Calculated properties

| Compound | Space group | System | experimental value | Method | Theoretical bandgap energy [eV] |
|---|---|---|---|---|---|
| Al$_{5}$Cu$_{2}$ | No. 2 | - | - | DFT (LDA) | 0.00 |
| B3 aluminum antimonide | - | (110) surface plane, slab thickness = 13.2 Å | bulk AlSb (zincblende, F-43m): band gap = 1.58 eV (300 K) | PBEsol+D3(BJ) | 0.60 |
| antiferrodistortive strontium titanate | - | - | band gap = 3.22 eV (perovskite, single crystal, 8 K, photoluminescence) | DFT-PBE | 1.93 |
| BiSbSe$_{2}$Te | No. 160 | freestanding sheet, 3-layer stack | bulk BiSbSe2Te (phase not stated): band gap = 0.3 eV (single crystal, approximate, bulk gap of topological insulator) | HSE06@PBE | 0.85 |
| BaS$_{2}$ (barium disulfide) | No. 65 | (100) surface plane, slab thickness = 6.5 Å | BaS2 (C2/c): band gap = 2.72 eV (nanostructure, diffuse reflectance) | PBEsol+D3 | 0.00 |
| SnSSe | P21/m | - | SnSSe (alloy, P-3m1): band gap = 1.59 eV (nanostructure, diffuse reflectance) | r2SCAN+rVV10 | 1.04 |
| AlInO$_{3}$ | No. 155 | - | - | HSE06@PBE | 3.89 |
| tetragonal SiS2 | I-42d | - | - | GLLB-SC | 5.12 |